DFT results

formula; space group; case; functional; remark; result; observed
ZrCl3; P63/mcm; neutral Zr interstitial, 24-atom cell; PBE+D3(BJ); -; electronic density of states near the Fermi level (within about 0.4 eV) 0.494 states/eV per atom; -
ZrTi3Si4; Pm; Na substituting for Zr, under -2.4% of biaxial strain in the (100) plane (on the ordered crystal's own axes), 1 in 4; DFT-PBE; -; substitution energy E_sub 3.45 eV; -
hexagonal Co-Ag compound CoAg (11-20); P-6m2; thickness t = 8.0 Å; DFT-PBEsol; -; magnetic moment per atom 0.85 μB per atom; -
InB2P2As; I-4m2; -; DFT-PBEsol; -; electronic density of states near the Fermi level (within about 0.4 eV) 0.070 states/eV per atom; -
RuNi2Cu2; C2/m; (001) surface, 4.1 Å film; SevenNet-l3i5 (machine-learned potential); -; surface energy γ 1.65 J/m²; -
tetragonal RuPdNiSi6 (ruthenium palladium nickel silicide); I4mm; -; PET-OMat-S (machine-learned potential); -; average volume per atom 14.9 A^3/atom; -
hexagonal Na-Bi compound NaBi3 (0001); P6_3/mmc; thickness t = 11.2 Å; AM05; -; electronic density of states near the Fermi level (within about 0.2 eV) 0.645 states/eV per atom; -
orthorhombic CsPbBr3; -; -; DFT-PBEsol; -; "a-axis lattice constant 9.685 Å; lattice parameter b 4.546 Å; c 16.66 Å; ρ_calc 5.252 g/cm³; nearest-neighbor distance averaged over all atoms 3.088 Å; minimum atomic pair distance r_min 2.863 Å"; a = 8.261 Å (powder XRD, on the paper's own axes), density 4.87 g/cm³ (orthorhombic, 300 K)
chalcopyrite CuAlS2; I-42d; (110) surface, 7.5 Å film; DFT (LDA); -; surface energy γ 0.76 J/m²; -
LaMn2Ge2; I4/mmm; As substituting for Ge, 1 in 10; DFT-PBEsol; -; "electronic density of states near the Fermi level (within about 0.4 eV) 0.663 states/eV per atom; DOS spin polarization near E_F -20.45 %; total spin moment per cell 18.65 μ_B; highest spin moment of any atom 1.955 μ_B"; -
monoclinic Cd2 Hg1 Mg2 Te8 Zn3; Cm; -; r2SCANh; -; computed band-gap energy 1.88 eV; -
Ga3P2As; P3m1; (11-20) surface, 3.9 Å film; PET-MAD-S 1.6 (machine-learned potential); -; surface energy γ 0.64 J/m²; -
trigonal C4 Si3 Sn1 (11-20); P3m1; thickness t = 8.1 Å; DFT (LDA); doubtful: it includes the strain energy of another functional's geometry; surface energy γ 2.40 J/m²; -
CsCl-type CsBr; Pm-3m; -; PBEsol+D3; -; average volume per atom 38.1 A^3/atom; -
zinc-blende ZnS; F-43m; (110) surface, 15.4 Å film; DFT-PBE; -; E_vac − E_VBM 6.07 eV; ionisation energy 7.5 eV ((110) face, photoemission)
monoclinic KLiTa2O6 (potassium lithium tantalum oxide); C2; -; DFT-r2SCAN; doubtful: it includes the strain energy of another functional's geometry; enthalpy of formation -2.87 eV per atom; -
tetragonal K1 Nb1 O2 S1; P4mm; -; revTPSS; -; "computed max. energy gap near E_F 1.687 eV; computed E_LUMO − E_HOMO 1.687 eV"; -
CdZnO2; P3m1; -; DFT-PBEsol; -; bulk modulus K 117 GPa; -
rhombohedral LiAgTa2O6 (lithium silver tantalum oxide); R3; Sb_Ta defect (site 1 of 2), site fraction 1/8; HSE06+D3(BJ); -; "computed max. energy gap near E_F 3.536 eV; computed E_LUMO − E_HOMO 3.536 eV"; -
MoAlB MAB phase (001); -; thickness t = 6.2 Å; DFT-PBEsol; -; electron work function 4.50 eV; -
monoclinic Al2 Ge1 O7 Si1 (010); Cm; thickness t = 3.9 Å; DFT-PBE; -; E_vac − E_VBM 5.63 eV; -
γ-TaNO (110); -; thickness t = 7.4 Å; DFT (LDA); -; CBM depth below vacuum 4.33 eV; -
monoclinic C1 Ge3 Si6 Sn2; Cm; -; DFT-r2SCAN; doubtful: the cell and its end members may not have kept one structure; enthalpy of mixing ΔH_mix from the Cm end members Si3Ge2Sn and Si3C2Sn 60.33 meV atom⁻¹; -
Sb2Ge3O9; -; sheet; PBEsol+D3; -; CBM depth below vacuum 2.03 eV; -
rhombohedral As1 Cd1 Ge1 P1; R3m; Se_As defect, site fraction 1/7; DFT-PBEsol; -; electronic density of states near the Fermi level (within about 0.4 eV) 0.351 states/eV per atom; -
chalcopyrite ZnGeAs2 (110); -; thickness t = 8.1 Å; DFT-PBE; -; "nearest-neighbor distance averaged over all atoms 2.440 Å; slab thickness between the outermost nuclei 6.841 Å; minimum atomic pair distance r_min 2.373 Å"; -
monoclinic Zr5Al2C3 (zirconium aluminum carbide); C2/m; V_C (q = 0) defect (site 2 of 2), 30-site supercell, all Δμ = 0 relative to the elemental phases; PET-OMat-S (machine-learned potential); -; formation energy E_f 2.85 eV; -
trigonal GaAlSb2 (gallium aluminum antimonide); P3m1; Ga_Sb (q = 0) defect (site 6 of 6), 36-site supercell, all Δμ = 0 relative to the elemental phases; DFT-r2SCAN; doubtful: it includes the strain energy of another functional's geometry; formation energy E_f 1.34 eV; -
hexagonal WMo2N3 (tungsten molybdenum nitride); P-6m2; (11-20)-oriented surface, thickness t = 7.1 Å; DFT-PBEsol; -; "nearest-neighbor distance averaged over all atoms 2.096 Å; slab thickness between the outermost nuclei 5.562 Å; minimum atomic pair distance r_min 2.044 Å"; -
As1 Br1 Ta1; -; Ge_As defect in a sheet, with 14.3% germanium; DFT-PBEsol; -; electronic density of states near the Fermi level (within about 0.4 eV) 0.526 states/eV per atom; -
tetragonal Ge1 O4 Si1; P-42_1m; H_i (q = 0) defect, supercell of 24 atoms; DFT-PBEsol; -; "computed max. energy gap near E_F 2.992 eV; computed E_LUMO − E_HOMO 0.000 eV"; -
1T-SnSe2; P-3m1; -; r2SCAN+D3(BJ); -; "a-axis lattice constant 3.826 Å; c 6.223 Å"; a = 3.81, c = 6.14 Å (single crystal)